Computed values

| Formula | Space group | Theory | Average volume per atom [A^3/atom] | measured |
|---|---|---|---|---|
| monoclinic BaNi$_{2}$As$_{2}$ | C2/m | GGA-PBE | 20.5 | - |
| Y2TaNbO8 | C2 | SevenNet-0 (machine-learned potential) | 12.7 | - |
| CsKF2 | P4/mmm | r2SCAN meta-GGA | 23.7 | - |
| monoclinic PtNiGeSi | P2$_{1}$ | PET-OMat-S (machine-learned potential) | 14.4 | - |
| Al2InGa3Sb6 | Cm | GGA-PBEsol | 29.7 | - |
| monoclinic Ba$_{4}$SnPbO$_{8}$ | P2/m | GGA-PBE | 17.9 | - |
| orthorhombic Li$_{2}$Ag$_{2}$SO | Immm | SevenNet-0 (machine-learned potential) | 18.0 | - |
| tetragonal lanthanum dicarbide | I4/mmm | GGA-PBE | 17.1 | volume 16.95 Å³/atom (diffraction) |
| Al6P5As | R3 | GFN1-xTB (tight binding) | 21.4 | - |
| tetragonal PtCuAl$_{4}$ | I422 | PET-OMat-S (machine-learned potential) | 15.8 | - |
| Ti2GeO6 | C2 | GGA-PBE | 17.6 | - |
| monoclinic Zr$_{8}$SiCN$_{6}$ | C2/m | PET-MAD-S 1.6 (machine-learned potential) | 13.1 | - |